DFT-PBEsol run on NiTi (P-3), +1% uniaxial strain along [0001] finished: mean atomic volume = 13.1 Å³/atom [measured: unstrained NiTi (P-3): volume = 13.66 Å³/atom (diffraction)]
MEAM (force field) run on tetragonal MnFe₄Co₄Ni (P4mm, tetragonal), -3% uniaxial strain along [110] finished: mean atomic volume = 11.5 Å³/atom
DFT-PBEsol run on hexagonal Ru₉Al (P6̄m2, hexagonal) finished: mean atomic volume = 13.4 Å³/atom
DFT-PBEsol run on Fe4Pt3Pd (Pmmm) finished: mean atomic volume = 13.4 Å³/atom